Simulation summary

CaCoMnGe₂ in I-4m2, no. 119, biaxial ε∥ = +1%, (001) plane by PET-OMat-S (machine-learned potential) -> lowest optical phonon at the zone centre (negative if imaginary) 104.5 cm⁻¹
Na₂AuF in R-3m, no. 166 by HSE06 -> lowest optical phonon at the zone centre (negative if imaginary) 54.46 cm⁻¹
MgPb₇SSe₇ in P3m1, no. 156 by PET-MAD-S 1.6 (machine-learned potential) (remark: doubtful: the cells may differ in a second way, such as a distortion that only some of them made, so their differences needn't come from the stated change) -> lowest optical phonon at the zone centre (negative if imaginary) 16.94 cm⁻¹
B11 TiAg in P4/nmm, +2.4% uniaxial strain along [110] by EAM (force field) -> lowest optical phonon at the zone centre (negative if imaginary) 79.05 cm⁻¹
chromium monosulfide (CrS) in P6₃/mmc, no. 194 by HSEsol (remark: not the ground state; doubtful) -> lowest optical phonon at the zone centre (negative if imaginary) -730.8 cm⁻¹
SnSi₈C in R3m, no. 160 by PET-OMat-S (machine-learned potential) -> lowest optical phonon at the zone centre (negative if imaginary) 37.43 cm⁻¹
ZrTaPd₁₀ in C2/m, no. 12 by PET-OMat-S (machine-learned potential) -> lowest optical phonon at the zone centre (negative if imaginary) 74.77 cm⁻¹
Mn₂CdGe in I4mm, no. 107 by r2SCAN (remark: doubtful: the cells may be in different spin or electronic states, so their differences needn't come from the stated change) -> lowest optical phonon at the zone centre (negative if imaginary) 76.26 cm⁻¹
CdGa₄P₄Se in R3m, no. 160, [0001] axis strained uniaxially by +0.5% by PBEsol -> lowest optical phonon at the zone centre (negative if imaginary) 35.79 cm⁻¹
rubidium tetrachlorozincate (Rb₂ZnCl₄) in I4/mmm, no. 139 by LDA -> lowest optical phonon at the zone centre (negative if imaginary) 60.11 cm⁻¹, mean electronic relative permittivity 3.152, long-wavelength refractive index (mean over directions) 1.776, birefringence (extraordinary less ordinary index) -0.048
KBaAs in F-43m, no. 216 by PBEsol -> lowest optical phonon at the zone centre (negative if imaginary) 105.0 cm⁻¹, birefringence (extraordinary less ordinary index) 0.000
VOCl₂Br in C2/m, no. 12, using the TaOCl₂Br cell parameters by rVV10 -> lowest optical phonon at the zone centre (negative if imaginary) -621.8 cm⁻¹
InSiS3 in P-31m by r2SCAN+D4 -> lowest optical phonon at the zone centre (negative if imaginary) 58.59 cm⁻¹, mean electronic relative permittivity 6.175, long-wavelength refractive index (mean over directions) 2.485
Ca₂MgNP in P4/mmm, no. 123 by SevenNet-0 (machine-learned potential) -> lowest optical phonon at the zone centre (negative if imaginary) -106.2 cm⁻¹
monoclinic cobalt diarsenide, [010] axis strained uniaxially by -0.5% by r2SCAN -> lowest optical phonon at the zone centre (negative if imaginary) 106.4 cm⁻¹, mean lattice thermal conductivity at 300 K 27.85 W/(m K), mean lattice thermal conductivity at 300 K with a single isotope of each element 27.85 W/(m K); vs experimental value: unstrained CoAs2 (P21/c): thermal conductivity 11.7 W/(m K) (polycrystal, 300 K, total thermal conductivity)
Pt₂AgAu in P2/m, no. 10, biaxial ε∥ = +2%, (001) plane by SOGGA -> lowest optical phonon at the zone centre (negative if imaginary) 77.53 cm⁻¹
L12 Fe₃Pt in Pm-3m, no. 221 by HSEsol -> lowest optical phonon at the zone centre (negative if imaginary) 123.3 cm⁻¹
Mn₂InGe in P4/mmm, no. 123 by r2SCAN (remark: doubtful: it relaxed to a cell whose proportions differ from the given one's by over 8%) -> lowest optical phonon at the zone centre (negative if imaginary) 76.14 cm⁻¹
LiAuCl₂ in I-42d, no. 122 by r2SCAN+D3(BJ) -> lowest optical phonon at the zone centre (negative if imaginary) -78.61 cm⁻¹, mean electronic relative permittivity 3.606, long-wavelength refractive index (mean over directions) 1.899
Sc₃Te₂Se in P-3m1, no. 164, [0001] axis strained uniaxially by -4.5% by MACE-MPA-0 (machine-learned potential) -> lowest optical phonon at the zone centre (negative if imaginary) 85.62 cm⁻¹
delafossite YCuO2 in R-3m, +2% uniaxial strain along [11-20], other dimensions held by PBEsol -> lowest optical phonon at the zone centre (negative if imaginary) 122.5 cm⁻¹, mean electronic relative permittivity 5.022, long-wavelength refractive index (mean over directions) 2.241
TiBiS2 in P-6m2, +5.4% shear strain between [11-20] and [0001] by HSE06 -> lowest optical phonon at the zone centre (negative if imaginary) 43.07 cm⁻¹
LaCuSb₂ in P4/nmm, no. 129 by PET-MAD-S 1.6 (machine-learned potential) -> lowest optical phonon at the zone centre (negative if imaginary) 35.76 cm⁻¹
Hf₄N₃O in Cmmm, no. 65 by MACE-MPA-0 (machine-learned potential) -> lowest optical phonon at the zone centre (negative if imaginary) 77.21 cm⁻¹
rutile hafnia by r2SCAN -> lowest optical phonon at the zone centre (negative if imaginary) 99.78 cm⁻¹, mean lattice thermal conductivity at 300 K 27.24 W/(m K), lattice thermal conductivity across the c axis at 300 K 23.28 W/(m K), lattice thermal conductivity along the c axis at 300 K 35.17 W/(m K), mean lattice thermal conductivity at 300 K with a single isotope of each element 27.41 W/(m K); vs experimental value: HfO2 (phase not stated): thermal conductivity 1.67 W/(m K) (311 K), thermal conductivity 1.14 W/(m K) (298 to 698 K)
InGa₅Se₅S in Cm, no. 8, pressurized to 4 GPa by r2SCAN+D3(BJ) -> lowest optical phonon at the zone centre (negative if imaginary) 54.62 cm⁻¹
SrMg₆Al₂ in P4/mmm, no. 123 by PBEsol -> lowest optical phonon at the zone centre (negative if imaginary) 100.5 cm⁻¹, resistivity from phonons at 300 K (in the basal plane) 10.22 μΩ cm, resistivity from phonons at 300 K (along c) 11.37 μΩ cm, electron-phonon coupling constant λ 0.270, electrons' mean free path at 300 K 15.19 nm
barium orthogermanate (Ba₂GeO₄) in I4/mmm, no. 139 by HSE06 -> lowest optical phonon at the zone centre (negative if imaginary) 102.4 cm⁻¹
lead(II) sulfide (PbS) in P2₁/m, no. 11, pressurized to 6 GPa by r2SCAN -> lowest optical phonon at the zone centre (negative if imaginary) 35.98 cm⁻¹
Cd₃Zn₂STe₄ in Cm, no. 8, biaxial ε∥ = -2.4%, (010) plane by PBEsol -> lowest optical phonon at the zone centre (negative if imaginary) 29.55 cm⁻¹
Ca2RuIrGaSi in Pmm2 by PBEsol -> lowest optical phonon at the zone centre (negative if imaginary) 127.0 cm⁻¹
KCu2VO4 in I-42m by SOGGA11 -> lowest optical phonon at the zone centre (negative if imaginary) -79.73 cm⁻¹